Calculated properties

Q: What does PET-OMat-S (machine-learned potential) give for MnP-type NiSi [Pnma] (-1.6% biaxial strain in the (001) plane)?
A: The V/N is 12 A^3/atom.
When unstrained NiSi (Pnma) is measured, the volume is 12.09 Å³/atom (diffraction).

Task: estimate the PET-OMAD-S+D3(BJ) (machine-learned potential) result for antimony sulfide iodide [#62] (+0.75% uniaxial strain along [001]).
Answer: V/N 26 A^3/atom
When unstrained SbSI (Pnma) is measured, the volume is 29.49 Å³/atom (diffraction).

Q: What does GGA-PBEsol give for GeSiO4 [#65] (+2% biaxial strain in the (001) plane)?
A: The V/N is 9 A^3/atom.

Q: What does rVV10 give for Ga2AlBN4 [#8]?
A: The V/N is 13 A^3/atom.

Q: What does GGA-PBE give for GeSb2Se2Te2 [#119]?
A: The V/N is 30 A^3/atom.

Q: What does PET-OMAD-S (machine-learned potential) give for BaGa2As2 [#14] (-4.5% biaxial strain in the (010) plane)?
A: The V/N is 24 A^3/atom.
Measurements on unstrained BaGa2As2 (P21/c) find a volume of 25.62 Å³/atom (200 K, diffraction).

Task: estimate the MACE-MPA-0 (machine-learned potential) result for La2GaScO6 [#123].
Answer: V/N 13 A^3/atom

Task: estimate the r²SCAN result for HfZrV2Si4 [#25] (at 10 GPa).
Answer: V/N 15 A^3/atom